| compound | symmetry | case | expt. | functional | result |
|---|---|---|---|---|---|
| SrSiO3 | P-1 | - | SrSiO3 (C2/c): volume 14.92 Å³/atom (293 K, diffraction) | r²SCAN | volume 14 Å^3/atom |
| RbNb₃Se₃ | P2₁/m, no. 11 | wavelength: 633, thickness: 10 | - | r²SCAN | redness (a*) -7; CIE b* -2; C* (CIE L*C*h) 7; solar absorption efficiency of a flat surface 64 %; luminous transmittance in daylight (10 nm film) 43 %; photon-energy span of the hyperbolic band 0.31 eV |